Computed values

Formula & Space group & System & Functional & Remark & Result & experiment \\
\hline
Pd7Ga3 & C2/m & (010) surface, 6.2 Å film & r²SCAN & doubtful: it includes the strain energy of another functional's geometry & surface energy per unit area 1.54 J m⁻² & - \\
In2AlP2Sb & Imm2 & (010) surface, 6.4 Å film & r2SCAN+D4 & - & EA 4.71 eV & - \\
HfPtSi & Pnma & (010) surface, 3.9 Å film & PBE & doubtful: it includes the strain energy of another functional's geometry & surface energy per unit area 2.05 J m⁻² & - \\
beta-SrSi2 & I41/amd & - & optB88-vdW & - & average volume per atom 22.9 Å^3/atom & volume 22.63 Å³/atom (diffraction) \\